Calculated properties

In2GaBAs4 (I-4), (100) biaxial strain, ε = -1% by HSE06@PBE -> calculated minimum direct energy gap 1.142 eV
MnBi2Te4, two-dimensional structure, biaxial in-plane strain ε = +2% by PBE -> electron affinity (EA) 4.33 eV
WNb (Cmmm) by WC -> density of states within about 0.2 eV of the Fermi energy 0.617 states/eV per atom, average band velocity magnitude at EF 7.574 10⁵ m/s
Ti (Im-3m), at 6 GPa by PBEsol -> density of states within about 0.2 eV of the Fermi energy 2.013 states/eV per atom, average band velocity magnitude at EF 3.273 10⁵ m/s
2H-gallium antimonide, under an applied pressure of 2 GPa by PBEsol -> lattice parameter along the a axis 4.255 Å, length of lattice vector c 7.013 Å, ρ 5.784 g/cm³, average distance from each atom to its closest neighbor 2.611 Å, smallest separation between any gallium atom and another atom 2.611 Å [observed: GaSb (F-43m) at ambient pressure: density 5.62 g/cm³ (298 K)]
HfSi2O6 (C222), under an applied pressure of 3 GPa by HSE06 -> calculated bandgap energy 6.73 eV
ordered Al0.5In0.5N (P4/nmm), in the ScInN2 lattice by PBE -> average distance from each atom to its closest neighbor 2.050 Å, average distance from the Al site to its 6 nearest neighbors 2.209 Å
GaAs (Pa-3), on the lattice of InAs by PET-OMat-S (machine-learned potential) -> longitudinal acoustic velocity (polycrystalline average) 3.298 km s⁻¹, speed of sound (shear waves, polycrystal) 2.318 km s⁻¹, θD from elastic constants 249.8 K [observed: unstrained GaAs (F-43m): longitudinal speed of sound 5.09 km/s (298 K), transverse speed of sound 3.35 km/s (300 K), Debye temperature 350 K]
ScAuZr2O6 (I-42m), in the ScAgZr2O6 lattice by PBEsol -> average distance from each atom to its closest neighbor 2.147 Å, average distance from the Au site to its 20 nearest neighbors 3.095 Å
Ga3AlAs4 (Pmm2), +2% biaxial strain in the (100) plane by GFN1-xTB (tight binding) -> strain energy per atom 5.809 meV/atom, average in-plane stress (σxx + σyy)/2 (tensile > 0) 2.018 GPa
NbMo2S3Se3 (P3m1) by PBE+D3(BJ) -> heat of formation -0.90 eV atom⁻¹
WVN2 (P6_3/mmc) by PW91 -> density of states within about 0.2 eV of the Fermi energy 0.272 states/eV per atom
LiPtGa2 (Fm-3m) by r²SCAN -> density of states within about 0.2 eV of the Fermi energy 0.220 states/eV per atom, average band velocity magnitude at EF 11.11 10⁵ m/s
Hf2ZrSiO8 (Pmm2) by PBEsol -> heat of formation -3.12 eV atom⁻¹
cuprous oxide (Pn-3m) by GW (G₀W₀@LDA) -> calculated minimum direct energy gap 1.372 eV [observed: band gap 2.0 eV (cuprite)]
Ga2AlP3 (P3m1), (0001) biaxial strain, ε = +1.2% by MACE-MPA-0+D3(BJ) (machine-learned potential) (remark: without LO-TO splitting) -> highest optical phonon frequency at Γ 443 cm^-1
ordered Hf1.5Zr1.5N2O3 (Cm) by MACE-MPA-0 (machine-learned potential) -> bulk elastic modulus 176 GPa
GaAlN2 (P3m1), -2.4% biaxial strain in the (0001) plane by HSE06@PBE -> calculated minimum direct energy gap 3.954 eV
TiNbGa2 (Pmmm), (001) biaxial strain, ε = -1.5% by LDA -> lattice parameter along the a axis 2.746 Å, lattice constant b 3.862 Å, length of lattice vector c 5.609 Å, ρ 7.824 g/cm³, average distance from each atom to its closest neighbor 2.736 Å, minimum distance from Ga to its nearest neighbors 2.731 Å
CaAl2HfO6 (R32) by HSE06@PBE -> calculated minimum direct energy gap 5.746 eV
Mo2S3Se (P21/m), +2.4% biaxial strain in the (001) plane, other dimensions held by HSE06@PBE -> calculated bandgap energy 1.02 eV [observed: Mo2S3Se (alloy, P63/mmc): optical gap 1.79 eV (1 layer, photoluminescence)]
TaWMoN3 (R3), (0001) biaxial strain, ε = -0.75% by PBE -> min. optical phonon freq. at Γ (imag. as negative) 159.9 cm^-1
ordered GeS0.75Se1.25 (C2), (001) biaxial strain, ε = +2% by PBE -> calculated bandgap energy 1.80 eV
NiCu (P-6m2) by PBE -> average band velocity magnitude at EF 3.310 10⁵ m/s